Simulation summary

rock salt neodymium antimonide was studied in r2SCAN, where its mean atomic volume equals 32.8 Å³ per atom. Measurements on it find a volume of 31.54 Å³/atom (diffraction).
Sc3Al5O12 [Ia-3d] was studied in r2SCAN, where its bulk modulus B equals 194 GPa.
Within r2SCAN+rVV10, Ag₂SiSe₂S [Cmc2₁] is found to have a ΔEf of -0.34 eV per atom.
Within r2SCAN, the (010) facet of ZrNiGe₂ (zirconium nickel germanide) [Pbam] (spin polarisation off) is found to have a surface energy γ of 1.40 J m⁻².
HfBi₂ intermetallic [Pnnm] was studied in r2SCAN, where its total magnetic moment per atom equals 0.00 Bohr magnetons per atom.
Within HSE06, Ag2SiF6 [P-3m1] is found to have a calculated direct band gap of 4.73 eV.
Within r2SCAN, interstitial F in YTiNi [P4/nmm] is found to have a binding energy for single-F insertion of 4.50 eV, a volume occupied by a single inserted F atom of 7.2 Å^3 and a ΔM_tot of the cell on adding one F atom of 0.00 μ_B.
Within RPA, on RPBE's structures, the (001) surface of YRh3As [I4mm] (sites: 1) is found to have a RPA adsorption energy of H of -0.79 eV.
The (103) facet of RbCuTe₂ (rubidium copper telluride) [P4/nmm] was studied in r2SCAN+rVV10, where its E_vac − EF equals 4.25 eV.
Within the study of a defect (r2SCAN, against HSE06's band edges), Fe on Sc's site in ScGaO3 [P63cm] is found to have a defect formation energy at mid-gap under the most favorable growth conditions of 0.66 eV.
Within r2SCAN, Sc3Bi2Te [I4/mmm] is found to have a total magnetic moment per atom of 0.00 Bohr magnetons per atom.
Within r2SCAN+rVV10, CaMg₈Cu₄ intermetallic [I4/mmm] is found to have a total magnetic moment per atom of 0.00 Bohr magnetons per atom.
Within r2SCAN, lithium calcium germanate [I4̄2m] is found to have a mean atomic volume of 10.8 Å³ per atom. As measured, it has a volume of 10.89 Å³/atom (diffraction).
Within r2SCAN, a Ni₂LaGeSb(101) slab [P4/nmm] (spin polarisation off) is found to have an E_vac − EF of 3.15 eV.
Ti₃SbN [Cmcm] was studied in r2SCAN, where its bulk modulus B equals 152 GPa.
BaSrTa2O7 [Immm] was studied in r2SCAN+rVV10, where its bulk modulus B equals 137 GPa.